Simulation summary

* sodium niobate (Pm-3m): HSE06 calculated lowest direct band-gap energy E_dir 3.852 eV [experiment: NaNbO3 (Pbcm): smallest direct gap = 4.45 eV (295 K, spectroscopic ellipsometry)]